How well do first-principles methods describe glaserite-type K3YbV2O8?

Lattice constant c
- calculated, DFT-PBEsol: 7.52 Å
- experiment: 7.569 Å (single crystal, 293 K, single-crystal X-ray diffraction)

Volume
- calculated, DFT (r2SCAN): 16.03 Å³/atom
- experiment: 16.00 Å³/atom (293 K, diffraction)

Lattice constant a
- calculated, DFT-PBEsol: 5.872 Å
- experiment: 5.845 Å (single crystal, 293 K, single-crystal X-ray diffraction)